{"formula": "PdHg₂", "sg": "P4/mmm, No. 123", "xc": "r2SCAN+rVV10", "volume [Å³/atom]": 21.8}
{"formula": "Na₄BN₂(N₃)", "sg": "P2/m, No. 10", "xc": "r2SCAN, of the electrons alone, at long wavelengths", "refractive index": 1.698, "birefringence": 0.292}
{"formula": "Pb₂SnCl₆", "sg": "P2₁/c, No. 14", "xc": "r2SCAN+rVV10", "volume [Å³/atom]": 25.9}
{"formula": "Rb₂GeI₂Br₂", "sg": "Fmm2, No. 42", "case": "gap: HSE06, wavelength: 589, thickness: 500", "xc": "r2SCAN+rVV10 with independent particles and HSE06's gap, at long wavelengths", "long-wave refractive index by independent particles": 2.21, "long-wave birefringence by independent particles": 0.129}
{"formula": "LiZr₂N₃", "sg": "Cmcm, No. 63", "xc": "DFT (r2SCAN)", "volume [Å³/atom]": 13.8}
{"formula": "AsTeI", "sg": "P3m1, No. 156", "xc": "r2SCAN+D4, averaged at 300 K", "mean hole mass [mₑ]": 0.62}
{"formula": "NaTl₂CuI₄", "sg": "I4̄2m, No. 121", "case": "non-spin-polarized", "xc": "r2SCAN+rVV10", "formation energy [eV/atom]": -0.74}
{"formula": "LuMgPd₂", "sg": "P4/mmm, No. 123", "xc": "DFT (r2SCAN)", "net magnetic moment [μB/atom]": 0.00}
{"formula": "magnesium metagermanate", "sg": "Pna2₁, No. 33", "measured": "MgGeO3 (R-3): highest zone-centre phonon = 719 cm⁻¹ (powder, 293 K, Raman spectroscopy)", "xc": "DFT (r2SCAN)", "remark": "without LO-TO splitting", "highest zone-center phonon frequency [cm-1]": 770}
{"formula": "mercurous tungstate", "sg": "C2/c, No. 15", "xc": "DFT (r2SCAN)", "density [g/cm³]": 9.39, "energy above competing phases [meV/atom]": -29, "cohesive energy [eV/atom]": 4.39}
{"formula": "Ra2LaTaO6", "sg": "R-3", "xc": "hybrid DFT (HSE06)", "calculated least direct gap [eV]": 5.10, "density [g/cm³]": 8.66, "energy above competing phases [meV/atom]": -27}
{"formula": "NaRh₂P₂", "sg": "I4/mmm, No. 139", "xc": "DFT (r2SCAN)", "formation energy [eV/atom]": -0.78}